Simulation summary

With BLYP, we obtain for Li3Ag (No. 225) ((001)-plane biaxial strain: +2.4%, cell clamped out of plane) a density of states within about 0.2 eV of the Fermi level of 0.376 states/eV per atom, a mean Fermi velocity of 7.627 10⁵ m/s, an energy relative to the unstrained cell of 3.038 meV/atom and a mean in-plane stress, positive in tension of 1.218 GPa.
Calculations on TiSiC2 (No. 186) with PBE0 yield a calculated smallest direct gap of 2.759 eV.
Calculations on W4CS (I-4m2) with DFT-PBE yield a formation energy of 0.49 eV per atom.
Calculations on rocksalt cadmium(II) sulfide ((001) in-plane biaxial strain of +1.5%) with DFT-PBEsol yield a volume of 20.1 Å³ per atom. In experiments on unstrained CdS (F-43m), the volume is 24.81 Å³/atom (diffraction).
With DFT-PBEsol, we obtain for PbSiGe2 (No. 156) ([1-100] axis strained uniaxially by -0.8%) (remark: doubtful: the k-mesh, or the interpolation on it, may be too coarse) a density of states within about 0.2 eV of the Fermi level of 0.143 states/eV per atom.
With PW91, we obtain for a sheet of HfSSe (remark: without LO-TO splitting) a highest zone-center phonon of 305 cm⁻¹.
With AM05, we obtain for WSe3 (tungsten triselenide) (No. 130) (remark: doubtful: it includes the strain energy of another functional's geometry) a formation energy of -0.06 eV per atom.
With r2SCAN+D3(BJ)-ATM, we obtain for InAg3O2 (R-3m) a formation energy of -0.23 eV per atom.